Task: estimate the PBE result for rhombohedral InTlP₂ (space group R3m) (under biaxial strain of +1% in the (112̄0) plane).
Answer: energy relative to the unstrained structure 1.775 meV/atom and direction-averaged in-plane stress σip (positive for tension) 1.035 GPa

Task: estimate the LDA result for rock-salt TiN (space group Fm-3m) (+1.5% uniaxial strain along [110]).
Answer: cell volume per atom 9 Å3/atom
When unstrained TiN (Fm-3m) is measured, the volume is 9.51 Å³/atom (diffraction).

Task: estimate the LDA result for Cd4Se3S (space group Pm-3m).
Answer: cell volume per atom 21 Å3/atom

Q: What does r2SCAN+D3(BJ) give for monoclinic Sn₂Ti₂S₅Se₃ (space group Pm) (uniaxially strained by -1.6% along [100])?
A: The cell volume per atom is 22 Å3/atom.

Task: estimate the PBE+D3(BJ) result for monoclinic W₃NbS₇Se (space group Cm).
Answer: cell volume per atom 18 Å3/atom

Task: estimate the SevenNet-l3i5 (machine-learned potential) result for TiAlSb2 (space group P-4m2).
Answer: cell volume per atom 31 Å3/atom

Q: What does PBEsol+U give for orthorhombic MnMgSeTe (space group Pmm2) (remark: not the ground state)?
A: The bulk elastic modulus is 44 GPa.

Q: What does HSE06 give for ScB5N6 (space group R32)?
A: The calculated smallest direct gap is 3.827 eV.

Q: What does SevenNet-0 (machine-learned potential) give for tetragonal PdNd₂O₄ (space group I4/mmm)?
A: The lowest q = 0 optical phonon frequency ν_opt (minus sign if imaginary) is -54.44 cm^-1.

Task: estimate the PBE+U result for rhombohedral VBa₃NaO₆ (space group R3̄c).
Answer: E_f -2.8 eV atom⁻¹

Task: estimate the PBEsol result for a nanosheet of InSbSeTe₂ (lattice fixed to that of BiSbSeTe₂) (remark: doubtful).
Answer: VBM depth below vacuum 5.5 eV

Q: What does PET-MAD-S 1.6+D3(BJ) (machine-learned potential) give for monoclinic ordered Ga₀.₂Al₀.₈As (space group Cm) (remark: without LO-TO splitting)?
A: The highest optical phonon frequency at Γ is 378 cm^-1.

Q: What does SevenNet-0 (machine-learned potential) give for cubic NbTiSrBaO₆ (space group F4̄3m)?
A: The E_f is -3.0 eV atom⁻¹.

Q: What does HSE06@PBE give for rhombohedral ordered In₀.₅Ga₀.₅Se (space group R3m) (+2% (0001) biaxial strain, out-of-plane dimension fixed)?
A: The calculated electronic band gap is 0.4 eV.

Task: estimate the PBE result for monoclinic Ga₄CaO₇ (space group C2/c) (under biaxial strain of -1% in the (001) plane).
Answer: electron effective mass 0.36 m_e

Q: What does HSE06 give for hexagonal NbN (niobium(III) nitride) (space group P6₃mc)?
A: The calculated electronic band gap is 0.0 eV.
In the lab, NbN (phase not stated) shows a band gap of 0 eV (a metal, no gap).

Task: estimate the mBJ result for tetragonal ZrHfSi₂O₈ (space group I4̄m2) (remark: doubtful).
Answer: electron effective mass 3.44 m_e

Task: estimate the PBEsol result for ZrTi (space group Pm-3m) (at 10 GPa).
Answer: near-Fermi-level density of states (DOS, window half-width ≈ 0.2 eV) 1.825 states/eV per atom and Fermi-surface average of vF 3.501 10⁵ m/s

Task: estimate the PET-OMAD-S (machine-learned potential) result for tetragonal FeMnVTi (space group P4mm) (at 5 gigapascals).
Answer: cell volume per atom 12 Å3/atom

Q: What does PBEsol give for monoclinic ordered Hg₀.₅Zn₀.₅S (space group P2) (uniaxially strained by -2.4% along [001])?
A: The calculated electronic band gap is 0.4 eV.

Q: What does PBEsol give for orthorhombic CdSrAsI (space group Pmm2) (remark: doubtful)?
A: The ε∞ (isotropic average) is 6.160 and the directionally averaged long-wavelength refractive index is 2.482.

Task: estimate the PBEsol result for LaBiGa2O6 (space group P-3m1).
Answer: hole conductivity effective mass (directional harmonic mean) 2.323 m_e

Task: estimate the PBE result for orthorhombic ordered Ta₀.₅Nb₀.₅P (space group Pmm2).
Answer: longest Ta–X distance (X = first-shell neighbor) 2.545 angstrom

Q: What does PBEsol give for defect chalcopyrite mercury selenogallate (under biaxial strain of -2% in the (001) plane)?
A: The hole conductivity effective mass (directional harmonic mean) is 0.203 m_e, the energy relative to the unstrained structure is 3.160 meV/atom and the direction-averaged in-plane stress σip (positive for tension) is -0.932 GPa.